{"compound": "Ag2CsSSe3V", "space_group": "#40", "method": "r²SCAN", "average volume per atom [A^3/atom]": 30.0}
{"compound": "CuNbSi", "space_group": "#62", "method": "r²SCAN", "average volume per atom [A^3/atom]": 13.9}
{"compound": "Ba7Sb2Te4", "space_group": "P1", "method": "r2SCAN+rVV10", "average volume per atom [A^3/atom]": 42.9}
{"compound": "Hf4P8U3", "space_group": "#166", "method": "r²SCAN", "average volume per atom [A^3/atom]": 20.9}
{"compound": "B6Ta2V", "space_group": "#191", "method": "GGA-PBEsol", "average volume per atom [A^3/atom]": 8.6}
{"compound": "Ag15Ga8In8MoSe16Te16", "space_group": "#3", "method": "r2SCAN+rVV10", "average volume per atom [A^3/atom]": 28.8}
{"compound": "Zn9Se8Cl2", "space_group": "Pm", "method": "r2SCAN+rVV10", "average volume per atom [A^3/atom]": 23.0}
{"compound": "RuO2", "space_group": "Pa-3", "observed": "RuO2 (P42/mnm): volume = 10.46 Å³/atom (diffraction)", "method": "r²SCAN", "average volume per atom [A^3/atom]": 9.5}
{"compound": "CuO6RuTi", "space_group": "#102", "method": "r²SCAN", "average volume per atom [A^3/atom]": 10.2}
{"compound": "Rb3NbTeS3", "space_group": "Pmc21", "method": "r2SCAN+rVV10", "average volume per atom [A^3/atom]": 34.3}
{"compound": "Ir4Ni", "space_group": "#87", "method": "r²SCAN", "average volume per atom [A^3/atom]": 13.6}
{"compound": "β-indium monoselenide", "method": "r2SCAN+rVV10", "average volume per atom [A^3/atom]": 29.4}